DFT results

We ran GGA-PBE on K$_2$PtSi$_2$ (P-3m1, No. 164) and found that its volume is 38.3 Å³/atom.
Experimentally, LaZn (Pm-3m) has a volume of 26.37 Å³/atom (diffraction). When CsCl-type LaZn (Pm-3m) is calculated with PET-MAD-S 1.6 (machine-learned potential), the volume is 26.2 Å³/atom.
We ran rigid-ion Morse (force field) on ordered Sn$_{0.5}$Ge$_{0.5}$O$_2$ (Pmn2$_1$, No. 31) and found that its volume is 10.6 Å³/atom.
When LuTaO4 (P2/c) is measured, the volume is 11.92 Å³/atom (diffraction). When M'-LuTaO$_4$ is calculated with BLYP (remark: doubtful: it relaxed to a cell whose proportions differ from the given one's by over 8%), the volume is 13.1 Å³/atom.
When Sc$_2$In$_2$AlGaN$_6$ (Cm, No. 8) is calculated with MACE-MPA-0 (machine-learned potential), the volume is 13.8 Å³/atom.
We ran PET-OMat-S (machine-learned potential) on ordered Sc$_{0.6}$Al$_{0.4}$N (Immm, No. 71) and found that its volume is 10.4 Å³/atom.
We ran PET-OMAD-S (machine-learned potential) on ordered GaP$_{0.5}$As$_{0.5}$ (P3m1, No. 156) and found that its volume is 21.4 Å³/atom.
We ran GGA-PBE on BaCu$_2$B$_2$O$_6$ (I4/mcm, No. 140) (remark: not the ground state) and found that its volume is 14.3 Å³/atom.
We ran GGA-PBE on W$_2$CrReO$_{12}$ (I4/mmm, No. 139) and found that its volume is 13.5 Å³/atom.
Measurements on RhSi (P21/c) find a volume of 13.04 Å³/atom (diffraction). When RhSi (P2$_1$/c, No. 14) is calculated with PET-OMAD-S (machine-learned potential), the volume is 13.0 Å³/atom.
We ran GGA-PBEsol on Zn$_2$Cd$_2$S$_3$Se (Cm, No. 8) and found that its volume is 22.6 Å³/atom.
When ordered Zn$_{0.75}$Cd$_{0.25}$Se (P-43m, No. 215) is calculated with LDA, the volume is 22.8 Å³/atom.
When InGa$_3$P$_2$Sb$_2$ (Fmm2, No. 42) is calculated with GGA-PBEsol, the volume is 25.4 Å³/atom.
In experiments on YS (Fm-3m), the volume is 20.65 Å³/atom (diffraction). We ran LDA on rock salt YS (Fm-3m, No. 225) and found that its volume is 19.8 Å³/atom.
We ran GGA-PBEsol on SrPbTi$_2$O$_6$ (I-42m, No. 121) and found that its volume is 11.9 Å³/atom.
We ran AM05 on Sc$_3$GaO$_6$ (R3, No. 146) and found that its volume is 11.2 Å³/atom.
As measured, AgInSe2 (I-42d) has a volume of 27.27 Å³/atom (diffraction). We ran MACE-MPA-0 (machine-learned potential) on CuAu-ordered AgInSe$_2$ (P-4m2, No. 115) and found that its volume is 29.1 Å³/atom.
We ran GGA-PBE on Hf4SnGeSi2O16 (P-4m2) and found that its volume is 11.8 Å³/atom.
We ran LDA on V$_3$BiSb (R-3m, No. 166) and found that its volume is 17.5 Å³/atom.
We ran GGA-PBEsol on Ni$_2$Cu$_3$ (C2/m, No. 12) and found that its volume is 11.0 Å³/atom.
We ran LDA on ordered Sn$_{0.125}$Ge$_{0.25}$Si$_{0.625}$ (Cm, No. 8) and found that its volume is 21.5 Å³/atom.
Experiment gives MgAgSb (I-4c2) a volume of 22.27 Å³/atom (diffraction). We ran GGA-PBEsol on MgAgSb (F-43m, No. 216) and found that its volume is 22.6 Å³/atom.
We ran GGA-PBEsol on HfTi2Ni3Sn3 (Imm2) and found that its volume is 17.5 Å³/atom.
We ran EAM (force field) on Cu3Au-type AuAg$_3$ and found that its volume is 16.8 Å³/atom.